Calculations on aluminum bismuth oxide (AlBiO₃) in No. 12 (+1% biaxial strain parallel to (001)) with r2SCAN yield a volume of 12.3 Å³ per atom.
With SOGGA, we obtain for LuNi2Si2 in I4/mmm (-1% uniaxial strain along [100]) a volume of 13.9 Å³ per atom.
With r2SCAN+D3(BJ), we obtain for BSb in P63mc a volume of 17.8 Å³ per atom.
Calculations on zirconium copper germanide (ZrCuGe₂) in No. 129 with MACE-MPA-0 (machine-learned potential) yield a volume of 16.8 Å³ per atom.
Calculations on the Sr-Cd-Bi compound Sr₂CdBi₂ in No. 36 with SOGGA11 yield a volume of 38.2 Å³ per atom.
Calculations on NSe₂O in No. 2 with rVV10 (remark: doubtful: two programs disagree under rVV10) yield a volume of 19.4 Å³ per atom.
Calculations on the Co-Ta-Al compound Co₂TaAl₃ in No. 65 with HISS yield a volume of 13.2 Å³ per atom.
Calculations on the Ta-W-Ti compound Ta₃W₂Ti in No. 35 with HISS yield a volume of 17.1 Å³ per atom.
With PBEsol, we obtain for Cd₂SnGeP₄ in No. 82 (+2.4% biaxial strain parallel to (100)) a volume of 24.0 Å³ per atom.
Calculations on the Sc-Rh-Pt compound ScRh₂Pt in No. 123 with PBEsol yield a volume of 14.8 Å³ per atom.
Calculations on Ga₃Al₂P₂Sb₃ in No. 160 with HSE06 yield a volume of 25.3 Å³ per atom.
Calculations on TiPtSSe₃ in No. 6 with HSE06+D3(BJ) yield a volume of 19.4 Å³ per atom.
Calculations on lanthanum niobium selenide (LaNbSe₄) in No. 13 with PBEsol yield a volume of 25.8 Å³ per atom.
Calculations on SrTl2O2 in R-3m with MACE-MPA-0+D3(BJ) (machine-learned potential) (remark: doubtful: it relaxed to a cell whose proportions differ from the given one's by over 8%) yield a volume of 22.2 Å³ per atom.
With r2SCAN, we obtain for indium gallium aluminum nitride (In₂Ga₂AlN₅) in No. 119 a volume of 12.7 Å³ per atom.
Calculations on Sn₄STe₃ in No. 166 (ε_[112̄0] = +2%, uniaxial) with r2SCAN yield a volume of 30.3 Å³ per atom.
With r2SCAN+rVV10, we obtain for GeBi₂Te₄ in No. 166 (ε_[11̄00] = -2.4%, uniaxial) a volume of 32.2 Å³ per atom. As measured, unstrained GeBi2Te4 (R-3m) has a volume of 29.61 Å³/atom (diffraction).
Calculations on thallium indium sulfide (TlInS) in No. 63 with HSE06 yield a volume of 29.0 Å³ per atom.
Calculations on cadmium mercury selenide (CdHgSe₂) in No. 31 with r2SCAN+D3(BJ) yield a volume of 28.8 Å³ per atom.
Calculations on iron aluminum germanide (Fe₆AlGe) in No. 123 with MACE-MPA-0 (machine-learned potential) yield a volume of 12.0 Å³ per atom.
Calculations on RbHS in No. 160 (pressurized to 3 GPa) with PBEsol yield a volume of 21.4 Å³ per atom.
Calculations on InSCl in No. 160 with r2SCAN+D3(BJ) yield a volume of 27.5 Å³ per atom.
With CHGNet 0.3.0 (machine-learned potential), we obtain for SnS in I4/m a volume of 31.0 Å³ per atom. As measured, SnS (Pnma) has a volume of 24.19 Å³/atom (diffraction).
With TPSS, we obtain for lead tungsten oxide (PbWO₃) in No. 221 a volume of 12.9 Å³ per atom.